* GaSiO₃ (P-31m, trigonal): DFT (r2SCAN) slope of Eg versus pressure 73.7 meV/GPa, calculated slope of Eg versus the natural logarithm of volume -11.2 eV, calculated change in the smallest direct energy gap per unit volumetric strain -11.2 eV, K 153 GPa
* Nb₃SbP₆O₂₄ (R3, rhombohedral): DFT (r2SCAN) slope of Eg versus pressure -10.9 meV/GPa, calculated slope of Eg versus the natural logarithm of volume 0.57 eV, calculated change in the smallest direct energy gap per unit volumetric strain 0.57 eV, K 52.5 GPa
* C₂₈H₄₀NiO₂P₂ (P-1, triclinic): r2SCAN+rVV10 slope of Eg versus pressure 43.9 meV/GPa, calculated slope of Eg versus the natural logarithm of volume -0.41 eV, calculated change in the smallest direct energy gap per unit volumetric strain -0.38 eV, K 9.3 GPa
* Cs₂S (P6₃/mmc, hexagonal): r2SCAN+rVV10 slope of Eg versus pressure 63.4 meV/GPa, calculated slope of Eg versus the natural logarithm of volume -1.27 eV, calculated change in the smallest direct energy gap per unit volumetric strain -1.49 eV, K 20.1 GPa; vs measured: Cs2S (Pnma): bulk modulus 6.7 GPa
* ZnCaBaF₆ (Imma, orthorhombic): DFT (r2SCAN) slope of Eg versus pressure 32.4 meV/GPa, calculated slope of Eg versus the natural logarithm of volume -2.37 eV, calculated change in the smallest direct energy gap per unit volumetric strain -2.59 eV, K 73.0 GPa
* Sb₂AsSe₂ (C2/m, monoclinic): r2SCAN+rVV10 slope of Eg versus pressure -93.6 meV/GPa, calculated slope of Eg versus the natural logarithm of volume 2.80 eV, calculated change in the smallest direct energy gap per unit volumetric strain 2.93 eV, K 29.9 GPa
* ludwigite Ni₅SnO₁₀B₂: r2SCAN+U slope of Eg versus pressure 18.2 meV/GPa, calculated slope of Eg versus the natural logarithm of volume -3.26 eV, logarithmic derivative of the magnetic moment with respect to volume 0.04, K 179 GPa
* TlNaS₂ (R-3m, rhombohedral): DFT (r2SCAN) slope of Eg versus pressure -0.8 meV/GPa, calculated slope of Eg versus the natural logarithm of volume 0.04 eV, calculated change in the smallest direct energy gap per unit volumetric strain -0.48 eV, K 45.1 GPa
* CsCl-type CsAu (Pm-3m): DFT (r2SCAN) slope of Eg versus pressure -92.0 meV/GPa, calculated slope of Eg versus the natural logarithm of volume 1.29 eV, calculated change in the smallest direct energy gap per unit volumetric strain 2.71 eV, K 14.0 GPa
* guyanaite (CrO₂H) (Pmn2₁, orthorhombic): r2SCAN+U slope of Eg versus pressure 10.8 meV/GPa, calculated slope of Eg versus the natural logarithm of volume -1.96 eV, calculated change in the smallest direct energy gap per unit volumetric strain -2.12 eV, logarithmic derivative of the magnetic moment with respect to volume 0.17, K 181 GPa; vs measured: bulk modulus 191 GPa (300 K, synchrotron X-ray diffraction to 6.2 GPa)
* La4SeS5 (Immm): r2SCAN+rVV10 slope of Eg versus pressure -24.6 meV/GPa, calculated slope of Eg versus the natural logarithm of volume 1.62 eV, calculated change in the smallest direct energy gap per unit volumetric strain 1.60 eV, K 65.8 GPa
* Ca₂BaO₃ (P-3m1, trigonal): DFT (r2SCAN) slope of Eg versus pressure -17.8 meV/GPa, calculated slope of Eg versus the natural logarithm of volume 1.73 eV, calculated change in the smallest direct energy gap per unit volumetric strain 2.03 eV, K 97.6 GPa